Computed values

We ran r²SCAN+rVV10 on cubic Pb (Fm-3m) and found that its average DOS within approximately ±0.2 eV of the Fermi level is 0.474 states/eV per atom and its average band velocity magnitude at E_F is 14.91 10⁵ m/s.
When tetragonal TiH₂ (I4/mmm) (same cell size and shape as ZrH₂) is calculated with DFT (LDA), the average DOS within approximately ±0.2 eV of the Fermi level is 0.408 states/eV per atom, the average band velocity magnitude at E_F is 2.315 10⁵ m/s, the unscreened plasma energy averaged over polarisation directions is 2.674 eV, the ħω_p,ab is 2.595 eV, the ω_p ∥ c is 2.827 eV and the bulk resistivity × MFP, directional mean is 20.23 10⁻¹⁶ Ω m².
When D022 VAl₃ is calculated with DFT (LDA), the average DOS within approximately ±0.2 eV of the Fermi level is 0.203 states/eV per atom and the average band velocity magnitude at E_F is 2.172 10⁵ m/s.
When orthorhombic MoB (Cmcm) (same cell size and shape as NbB) is calculated with DFT-r2SCAN, the average DOS within approximately ±0.2 eV of the Fermi level is 0.499 states/eV per atom, the average band velocity magnitude at E_F is 5.266 10⁵ m/s, the unscreened plasma energy averaged over polarisation directions is 6.181 eV and the bulk resistivity × MFP, directional mean is 7.849 10⁻¹⁶ Ω m².
We ran PW91 on cubic Au (Fm-3m) (+2% biaxial strain parallel to (001)) and found that its average DOS within approximately ±0.2 eV of the Fermi level is 0.291 states/eV per atom, its average band velocity magnitude at E_F is 13.37 10⁵ m/s, its unscreened plasma energy averaged over polarisation directions is 8.703 eV, its ħω_p,ab is 8.712 eV, its ω_p ∥ c is 8.685 eV and its bulk resistivity × MFP, directional mean is 8.750 10⁻¹⁶ Ω m². Experiment gives unstrained Au (Fm-3m) a plasma energy of 9 eV, a plasma energy of 9 eV (approximate, Drude plasma energy) and a plasma energy of 9 eV (Drude, interband term separate).
When orthorhombic PdSi is calculated with WC, the average DOS within approximately ±0.2 eV of the Fermi level is 0.238 states/eV per atom.
When TiRhAl2 (P4/mmm) (on the lattice of TiAgAl2) is calculated with DFT-r2SCAN, the average DOS within approximately ±0.2 eV of the Fermi level is 0.795 states/eV per atom, the average band velocity magnitude at E_F is 3.470 10⁵ m/s, the unscreened plasma energy averaged over polarisation directions is 4.412 eV, the ħω_p,ab is 4.770 eV, the ω_p ∥ c is 3.589 eV and the bulk resistivity × MFP, directional mean is 11.08 10⁻¹⁶ Ω m².
We ran TPSS on trigonal CaZn₂Sb₂ (P-3m1) and found that its average DOS within approximately ±0.2 eV of the Fermi level is 0.035 states/eV per atom.
When gamma TiAl (+1.5% biaxial strain parallel to (001)) is calculated with DFT-PBE, the average DOS within approximately ±0.2 eV of the Fermi level is 0.930 states/eV per atom, the average band velocity magnitude at E_F is 3.630 10⁵ m/s, the unscreened plasma energy averaged over polarisation directions is 4.732 eV, the ħω_p,ab is 4.893 eV, the ω_p ∥ c is 4.393 eV and the bulk resistivity × MFP, directional mean is 9.040 10⁻¹⁶ Ω m².
When hexagonal ScAuGe (P6₃mc) (at 2.5 GPa) is calculated with WC (remark: doubtful), the average DOS within approximately ±0.2 eV of the Fermi level is 0.185 states/eV per atom.
When δ′-NbN (+2% biaxial strain parallel to (0001)) is calculated with WC, the average DOS within approximately ±0.2 eV of the Fermi level is 0.236 states/eV per atom and the average band velocity magnitude at E_F is 4.768 10⁵ m/s.
We ran optB88-vdW on Li2PtGa (F-43m) and found that its average DOS within approximately ±0.2 eV of the Fermi level is 0.346 states/eV per atom and its average band velocity magnitude at E_F is 8.479 10⁵ m/s.
When β-W-type Nb₃In is calculated with rVV10, the average DOS within approximately ±0.2 eV of the Fermi level is 1.588 states/eV per atom.
When fcc Ir (Fm-3m) (at 10 GPa) is calculated with DFT-r2SCAN, the average DOS within approximately ±0.2 eV of the Fermi level is 0.841 states/eV per atom, the average band velocity magnitude at E_F is 8.461 10⁵ m/s, the unscreened plasma energy averaged over polarisation directions is 11.04 eV and the bulk resistivity × MFP, directional mean is 3.679 10⁻¹⁶ Ω m². As measured, Ir (Fm-3m) has a product of resistivity and mean free path of 3.8 10⁻¹⁶ Ω m² (film, 295 K, by Fuchs' model, Fuchs-Sondheimer fit of resistivity against thickness).
When NaAg2 (Fd-3m) is calculated with WC, the average DOS within approximately ±0.2 eV of the Fermi level is 0.278 states/eV per atom.
When tetragonal TaCo₂Al (P4/mmm) (same cell size and shape as TaRu₂Al) is calculated with AM05, the average DOS within approximately ±0.2 eV of the Fermi level is 0.765 states/eV per atom, the average band velocity magnitude at E_F is 2.354 10⁵ m/s, the spin polarization near the Fermi level is 10.01 % and the largest on-site spin moment is 0.900 μB. When unstrained TaCo2Al (Fm-3m) is measured, the ordered moment is 0.75 μB (for Co).
We ran DFT-PBEsol on cubic TaC and found that its average DOS within approximately ±0.2 eV of the Fermi level is 0.311 states/eV per atom, its average band velocity magnitude at E_F is 9.643 10⁵ m/s, its unscreened plasma energy averaged over polarisation directions is 8.320 eV and its bulk resistivity × MFP, directional mean is 6.901 10⁻¹⁶ Ω m². In experiments on it, the plasma energy is 7.9 eV (fit to optical phase data).
We ran DFT (LDA) on B2 YZn (Pm-3m) and found that its average DOS within approximately ±0.2 eV of the Fermi level is 1.162 states/eV per atom and its average band velocity magnitude at E_F is 2.784 10⁵ m/s.
When cubic Nb₃Sb (Pm-3n) (uniaxially strained by -3.6% along [001]) is calculated with DFT-r2SCAN (remark: doubtful), the average DOS within approximately ±0.2 eV of the Fermi level is 0.428 states/eV per atom.
When AlB2-type HfB2 (P6/mmm) is calculated with DFT-PBEsol, the average DOS within approximately ±0.2 eV of the Fermi level is 0.101 states/eV per atom, the G_VRH is 254.7 GPa, the Young's modulus (Voigt–Reuss–Hill average) is 578.3 GPa, the single-crystal elastic constant C11 is 621.3 GPa, the single-crystal elastic constant C12 is 70.42 GPa and the single-crystal elastic constant C13 is 131.5 GPa. In experiments on HfB2 (P6/mmm), the shear modulus is 228 GPa and the Young's modulus is 500 GPa (polycrystal).
When rock salt YS (Fm-3m) is calculated with DFT-r2SCAN, the average DOS within approximately ±0.2 eV of the Fermi level is 0.440 states/eV per atom, the average band velocity magnitude at E_F is 9.025 10⁵ m/s, the unscreened plasma energy averaged over polarisation directions is 6.880 eV and the bulk resistivity × MFP, directional mean is 10.04 10⁻¹⁶ Ω m².
When Heusler ScPd2Sn (Fm-3m) is calculated with DFT-PBEsol, the average DOS within approximately ±0.2 eV of the Fermi level is 0.486 states/eV per atom, the average band velocity magnitude at E_F is 4.957 10⁵ m/s, the G_VRH is 35.52 GPa, the Young's modulus (Voigt–Reuss–Hill average) is 98.35 GPa, the single-crystal elastic constant C11 is 159.4 GPa and the single-crystal elastic constant C12 is 133.5 GPa.
When trigonal Ti₂NbCN₂ (P3m1) is calculated with DFT-r2SCAN, the average DOS within approximately ±0.2 eV of the Fermi level is 0.361 states/eV per atom, the G_VRH is 194.0 GPa, the Young's modulus (Voigt–Reuss–Hill average) is 477.0 GPa, the single-crystal elastic constant C11 is 544.3 GPa, the single-crystal elastic constant C12 is 156.4 GPa and the single-crystal elastic constant C13 is 181.2 GPa.
When orthorhombic W₂CSi (Pmm2) is calculated with DFT-PBEsol, the average DOS within approximately ±0.2 eV of the Fermi level is 0.491 states/eV per atom, the average band velocity magnitude at E_F is 3.415 10⁵ m/s, the G_VRH is 99.19 GPa, the Young's modulus (Voigt–Reuss–Hill average) is 264.4 GPa, the unscreened plasma energy averaged over polarisation directions is 3.850 eV and the bulk resistivity × MFP, directional mean is 13.96 10⁻¹⁶ Ω m².